DFT results

With r2SCAN+rVV10, we obtain for Y$_3$RuAu$_2$ in #123 a cell volume per atom of 22 Å3/atom.
With SevenNet-0 (machine-learned potential), we obtain for Hf$_8$Ga$_2$SiGe in #89 a cell volume per atom of 19 Å3/atom.
Calculations on Bi2O2Te in I4/mmm with hybrid DFT (HSE06) yield a cell volume per atom of 20 Å3/atom.
With BLYP+U, we obtain for HfTiN$_2$O in #107 ((110) in-plane biaxial strain of +0.8%) a cell volume per atom of 17 Å3/atom.
Calculations on NbP in Cmcm with PET-OMat-S (machine-learned potential) yield a cell volume per atom of 16 Å3/atom.
Calculations on Cd$_2$GeSiAs$_4$ in #121 with DFT (LDA) yield a cell volume per atom of 24 Å3/atom.
Calculations on Sr$_2$SnO$_3$F$_2$ in #129 with SevenNet-l3i5 (machine-learned potential) yield a cell volume per atom of 16 Å3/atom.
Calculations on Ir2NiAgAl4 in Cmmm with r2SCAN+rVV10 yield a cell volume per atom of 14 Å3/atom.
Calculations on HfSeH$_2$ in #166 ((0001) in-plane biaxial strain of -3%) with MACE-MPA-0+D3(BJ) (machine-learned potential) yield a cell volume per atom of 12 Å3/atom.
With CHGNet 0.3.0 (machine-learned potential), we obtain for V2MoO8 in Cmm2 (+1% uniaxial strain along [001]) a cell volume per atom of 14 Å3/atom. Experiment gives unstrained V2MoO8 (Cmm2) a volume of 13.18 Å³/atom (diffraction).
With PET-OMAD-S (machine-learned potential), we obtain for Pt$_4$S$_3$O in #121 a cell volume per atom of 17 Å3/atom.
Calculations on Ag2GeTe2S in Cmc21 (at 3 GPa) with GAM yield a cell volume per atom of 29 Å3/atom.
Calculations on In$_4$AsSb$_3$ in #38 with DFT (r2SCAN) yield a cell volume per atom of 34 Å3/atom.
With DFT (LDA), we obtain for MgIn2Se4 in I-42m a cell volume per atom of 27 Å3/atom.
Calculations on In$_4$PAsSb$_2$ in #160 with MACE-MPA-0+D3(BJ) (machine-learned potential) yield a cell volume per atom of 31 Å3/atom.
With DFT (r2SCAN), we obtain for CaCu$_2$Au$_3$ in #191 a cell volume per atom of 18 Å3/atom.
With DFT-PBEsol, we obtain for NbO-type tungsten mononitride ((001) in-plane biaxial strain of +2%) a cell volume per atom of 12 Å3/atom. Measurements on unstrained WN (P-6m2) find a volume of 10.23 Å³/atom (diffraction).
With DFT-PBEsol, we obtain for NaBeP in #129 a cell volume per atom of 16 Å3/atom.
With WC, we obtain for Ti2NbMg in P4/mmm a cell volume per atom of 18 Å3/atom.
With HISS, we obtain for CsRb$_3$Pt$_2$H$_4$ in #38 a cell volume per atom of 24 Å3/atom.
Calculations on Ag2TlBiCl6 in R3 (+1% biaxial strain in the (0001) plane) with r2SCAN+SOC yield a cell volume per atom of 28 Å3/atom.
Calculations on Ba$_2$CrSbO$_6$ in #225 with N12 yield a cell volume per atom of 13 Å3/atom.
With sX-LDA, we obtain for RuPb in #221 a cell volume per atom of 18 Å3/atom.
Calculations on ZrRh in #63 with PET-OMat-S (machine-learned potential) yield a cell volume per atom of 18 Å3/atom. Experiment gives ZrRh (Pm-3m) a volume of 17.24 Å³/atom (diffraction).